1. CsRbLi2Sn2S4 in Cm: GGA-PBEsol ⟨d⟩ from the Rb site to its 14 NNs 3.776 Å
2. Ba$_{2}$ZnSeO$_{6}$ in Fm$\bar{3}$m: HSE isotropic Poisson ratio (VRH) 0.329, polycrystalline P-wave velocity 5.450 km s⁻¹, polycrystalline shear wave velocity 2.749 km s⁻¹, elastic Debye temperature θ$_{D}$ 394.3 K
3. zinc-blende InSb in F$\bar{4}$3m, [110] axis strained uniaxially by +3.6%: PET-MAD-S 1.6 (machine-learned potential) E$_{strain}$ 7.540 meV per atom, uniaxial stress (+ tensile, − compressive) 1.942 GPa
4. HfZrSnS$_{6}$ in R3: PET-OMAD-S+D3(BJ) (machine-learned potential) (remark: without LO-TO splitting) maximum zone-center phonon frequency (no LO-TO splitting) 332 1/cm
5. Ta$_{3}$NbCN$_{3}$ in Pm: PET-OMAD-S (machine-learned potential) (remark: without LO-TO splitting) maximum zone-center phonon frequency (no LO-TO splitting) 673 1/cm
6. HgZn7S8 in P3m1: TASK average electron effective mass 0.38 m_e
7. CaZrSn$_{2}$O$_{7}$ in C2: r²SCAN wavenumber of the lowest-lying optical phonon at the Brillouin zone centre (negative if imaginary) 63.14 1/cm, average high-frequency dielectric constant 3.547, static refractive index n(0) averaged over directions 1.883
8. TaWSe$_{3}$S in Pm, -1.5% biaxial strain parallel to (001): LDA (VWN) density of states within about 0.2 eV of the Fermi energy 0.558 states/eV per atom
9. Hf$_{3}$TiRu$_{2}$Pt$_{2}$Sb$_{4}$ in C2: GGA-PBEsol polycrystalline P-wave velocity 4.633 km s⁻¹, polycrystalline shear wave velocity 2.407 km s⁻¹, elastic Debye temperature θ$_{D}$ 294.4 K
10. NiO$_{2}$ in P6$_{3}$mc, +1.5% biaxial strain parallel to (0001): optB86b-vdW+U E$_{strain}$ 5.153 meV per atom, direction-averaged in-plane stress σ$_{ip}$ (positive for tension) 5.875 GPa
11. Hf$_{2}$Nb$_{2}$VN$_{5}$ in P3m1: HISS calculated band gap 0.00 eV
12. Cu$_{4}$SnSiS$_{6}$ in Cm, -3.6% biaxial strain parallel to (001): GGA-PBEsol (remark: without LO-TO splitting) maximum zone-center phonon frequency (no LO-TO splitting) 542 1/cm
13. TiTa$_{3}$V$_{2}$N$_{6}$ in R32: GGA-PBEsol room-temperature resistivity 32.1 uOhm cm
14. MgPbZnSnTe$_{4}$ in P2/m, constrained to the MgPbCdSnTe$_{4}$ lattice: HSE calculated band gap 0.00 eV
15. Ti$_{3}$Cu$_{4}$Si$_{2}$ in P$\bar{6}$2m, constrained to the Ti$_{3}$Cu$_{4}$Ge$_{2}$ lattice: r²SCAN density of states within about 0.2 eV of the Fermi energy 0.469 states/eV per atom
16. Pt7Al in Fm-3m: optB86b-vdW enthalpy of formation -0.34 eV/atom
17. ZrCu$_{2}$Al in P6$_{3}$/mmc: MACE-MPA-0 (machine-learned potential) (remark: without LO-TO splitting) maximum zone-center phonon frequency (no LO-TO splitting) 301 1/cm
18. CsPbO$_{6}$I in P312, under 20 GPa: HSE calculated direct band gap 2.644 eV
19. Zr$_{2}$N$_{2}$Se in P6$_{3}$/mmc, under 8 GPa: GGA-PBEsol volume 14.3 Å³ per atom
20. CsZnAs in C2/m: r²SCAN (remark: doubtful) average electron effective mass 0.28 m_e
21. Mg$_{2}$Zn$_{3}$Se$_{4}$Te in Imm2, under 2 GPa: SevenNet-0 (machine-learned potential) volume 25.2 Å³ per atom
22. ordered AlAs$_{0.8}$Sb$_{0.2}$ in Imm2: r²SCAN (remark: without LO-TO splitting) maximum zone-center phonon frequency (no LO-TO splitting) 368 1/cm
23. CSi$_{3}$ in P$\bar{3}$m1: LDA wavenumber of the lowest-lying optical phonon at the Brillouin zone centre (negative if imaginary) 97.12 1/cm
24. AlSb in P63/mmc, +2% biaxial strain in the (0001) plane: r²SCAN (remark: without LO-TO splitting) maximum zone-center phonon frequency (no LO-TO splitting) 310 1/cm [measured: unstrained AlSb (F-43m): highest zone-centre phonon = 319 cm⁻¹ (infrared reststrahlen reflectivity)]
25. hexagonal diamond Sn: MACE-MPA-0 (machine-learned potential) volume 35.6 Å³ per atom [measured: Sn (I41/amd): volume = 27.05 Å³/atom (diffraction)]
26. MgYAgCu in F$\bar{4}$3m: PET-OMat-S (machine-learned potential) enthalpy of formation -0.24 eV/atom
27. GaAl$_{2}$N$_{3}$ in Immm: PET-OMat-S+D3(BJ) (machine-learned potential) Tr(κ$_{L}$)/3 at room temperature 25.80 W/(m·K), average lattice thermal conductivity of the isotopically pure crystal at room temperature 26.00 W/(m·K)
28. HfNbPd in P4/nmm: GGA-PBEsol calculated band gap 0.00 eV
29. TiTaW$_{2}$ in F$\bar{4}$3m: r²SCAN (remark: without LO-TO splitting) maximum zone-center phonon frequency (no LO-TO splitting) 262 1/cm
30. Ti$_{5}$Si in Cmmm: GGA-PBEsol (remark: doubtful: it relaxed to a cell whose proportions differ from the given one's by over 8%) wavenumber of the lowest-lying optical phonon at the Brillouin zone centre (negative if imaginary) 140.7 1/cm
31. NbRuIrCo in Pmmm, -1.6% biaxial strain parallel to (001): HSE volume 13.3 Å³ per atom
32. Zr6Si2Al in P-62m: SCAN density of states within about 0.2 eV of the Fermi energy 1.064 states/eV per atom